Within PBE, SnS₂ (Fd3̄m, cubic) ((001) biaxial strain, ε∥ = +1%, ε⊥ = 0) (remark: without LO-TO splitting) is found to have a top zone-centre optical mode of 300 cm⁻¹. In experiments on unstrained SnS2 (P-3m1), the highest zone-centre phonon is 339 cm⁻¹ (single crystal, room-temperature far-infrared reflectivity).